Within r2SCAN, the (103) surface of BaPd2As2 (P4/mmm) is found to have a γ_surf of 0.8 J m⁻².
Bi14O14(TeO3)4TeSe2 (Fmm2) was studied in HSE06, where its computed E_gap equals 1.4 eV.
Within r2SCAN, CuB3SeS3 (C2/m) is found to have an optical permittivity ε_opt of 6.68, a lowest optical phonon frequency at Γ of 76 1/cm and a highest zone-centre vibrational frequency including the LO shift of 976 1/cm.
Within r2SCAN, In8Pb2Sn (P-3m1) is found to have a D_calc of 7.99 g/cm3, a cohesive energy (E_coh) of 2.52 eV atom⁻¹ and a total density of states (TDOS) at EF of 0.473 per eV per atom.
In4AsP3 (P-43m) (temperature: 300) was studied in r2SCAN+rVV10, where its lattice contribution to the c-axis thermal conductivity at 300 K from Boltzmann transport theory at the r2SCAN level equals 41.24 W/mK.
Sn5As2Te2 (P-3m1) was studied in r2SCAN+rVV10, where its volume equals 28 A^3/atom.
α-silicon nitride (P31c) (gap: HSE06, wavelength: 589, thickness: 500) was studied in r2SCAN with independent particles and HSE06's gap, at 589 nm, where its refractive index at 589 nm (for photon energies below the direct gap) equals 1.98 and its birefringence Δn at 589 nm for a photon energy below the direct gap equals 0.011.
Na2MgNb4O8 (P2/c) was studied in G0W0 from r2SCAN, where its computed G0W0 direct quasiparticle gap equals 2.48 eV.
Within r2SCAN, Rb3As9P2 (Pbcn) is found to have a r2SCAN high-frequency relative permittivity of 5.07.
Ta5Ru3 (R-3m) was studied in r2SCAN, where its net magnetic moment μ equals 0.0 μB/atom.
copper aluminum ditelluride (CuAlTe2) (I-42d) was studied in PBEsol, with HSE06's band energies, where its ρ_acoustic/ρ_total for holes, to the nearest 5% equals 5 %, its hole transport relaxation time τh equals 110 fs, its hole mobility parallel to the c axis of a uniaxial crystal equals 480 cm² V⁻¹ s⁻¹, its μh (best axis, full matrix elements) equals 480 cm² V⁻¹ s⁻¹, its abs(S) at nh = 10¹⁸ cm⁻³ (same model) equals 370 uV/K and its valence-band DOS mass m*_DOS based on HSE06 band energies equals 0.46 mₑ.
CaCd2Sb2 (P-3m1) (temperature: 300) was studied in r2SCAN+rVV10, where its lattice contribution to the c-axis thermal conductivity at 300 K from Boltzmann transport theory at the r2SCAN level equals 1.80 W/mK. Measurements on it find a thermal conductivity of 1.06 W/(m K) (295 K, less the electrons' part, measured total less a negligible Wiedemann-Franz part).